Within HISS, TiNb2 (No. 227) is found to have a theoretical band gap of 0.00 eV.
Experimentally, LaCoGe3 (I4mm) has a band gap of 0 eV (a metal, no gap). Within WC, LaCoGe3 (No. 107) is found to have a theoretical band gap of 0.00 eV.
Within rVV10, Li2H6S3O (No. 8) (remark: doubtful: the cell and its end members may not have kept one structure) is found to have an energy of mixing from LiH3O2 and LiH3S2 in the C2/m structure of 52.85 meV/atom.
TiMoS2Te2 (No. 156) (shear strain of +3% between the [11-20] and [0001] directions) was studied in r²SCAN+D3(BJ), where its theoretical band gap equals 0.00 eV.
CClN (No. 59) (P = 6 GPa) was studied in HSE06+D3, where its longest distance from C to its first shell of neighbours equals 1.155 Å and its change in volume equals -29.12 %.
Hf2CuAl (No. 47) was studied in r²SCAN+SOC, where its density of states within about 0.2 eV of the Fermi level equals 0.686 states/eV per atom and its mean Fermi velocity equals 4.052 10⁵ m/s.
Within SG4, FrScS2 (No. 194) (in the FrScSe2 lattice) is found to have a static permittivity of 22.7.
NaIrS2 (No. 160) was studied in DFT (LDA), where its energy of formation equals -0.81 eV/atom.
Within Stillinger-Weber (force field), cubic mercury(II) telluride (No. 216) (+2% uniaxial strain parallel to [111]) is found to have an energy relative to the unstrained cell of 1.941 meV/atom and a uniaxial stress, positive in tension of 0.933 GPa.
Within rVV10+SOC, NbV2S6 (R-3) is found to have a theoretical band gap of 0.00 eV.
In the lab, unstrained SeO2 (P42/mbc) shows a refractive index of 1.76 (at 589 nm). SeO2 (selenious anhydride) (No. 26) (+1% uniaxial strain parallel to [010]) was studied in HSE06+BSE, where its binding energy of the lowest direct exciton equals 1.268 eV, its energy of the lowest bright exciton equals 4.246 eV and its refractive index at 589 nm with excitons equals 2.117.
Within MACE-MPA-0 (machine-learned potential), Mn2CoAl (F-43m) (-0.5% uniaxial strain along [001]) is found to have an energy relative to the unstrained cell of 0.101 meV/atom and a uniaxial stress, positive in tension of -0.564 GPa.
TaNb5S6 (No. 162) (+2% equibiaxial strain in (0001)) was studied in DFT-HSE06, where its volume equals 15.6 Å³/atom.
ordered Ta0.8Nb0.2 (No. 2) was studied in DFT-PBEsol, where its volume equals 17.6 Å³/atom.
Within DFT-PBEsol, InCdGaF6 (No. 149) (+2.4% equibiaxial strain in (0001)) is found to have a theoretical smallest direct gap of 2.653 eV.
ZnCdHg2SeTe3 (No. 25) was studied in SCAN (remark: doubtful: it includes the strain energy of another functional's geometry), where its energy of formation equals -0.34 eV/atom.
TiBiTe2 (No. 187) was studied in PET-OMat-S (machine-learned potential), where its bulk modulus equals 46 GPa.
Mg2YSi2 (No. 123) was studied in SCAN, where its density of states within about 0.4 eV of the Fermi level equals 0.293 states/eV per atom.
KN3 (potassium azide) (No. 166) was studied in DFT-PBEsol, where its elastic Debye temperature equals 200.2 K.
A15 Ta3Pt was studied in DFT-HSE06 (remark: without LO-TO splitting), where its top optical phonon equals 273 cm-1.
Within MS-PBEl, BaSr2Ca3 (No. 123) (remark: doubtful: it includes the strain energy of another functional's geometry) is found to have an energy of formation of 0.06 eV/atom.
Cs2ZnSiTe4 (I-42m) was studied in DFT-PBEsol, where its hole mass (harmonic mean over directions) equals 0.484 m_e, its shear modulus (Hill average) equals 9.24 GPa, its Young's modulus (Hill average) equals 23.82 GPa, its elastic constant C11 equals 30.16 GPa and its elastic constant C12 equals 12.14 GPa.
Within DFT-PBEsol, InAl3Sb2As2 (Amm2) (remark: doubtful: the gap is so narrow that the bands may be inverted) is found to have a mean electron mass of 0.07 m_e.
Mg3AlB8 (P6/mmm) was studied in PET-OMAD-S (machine-learned potential), where its shear modulus (Hill average) equals 122.7 GPa, its Young's modulus (Hill average) equals 292.1 GPa, its elastic constant C11 equals 472.5 GPa, its elastic constant C12 equals 60.88 GPa, its elastic constant C13 equals 9.31 GPa and its elastic constant C33 equals 340.5 GPa.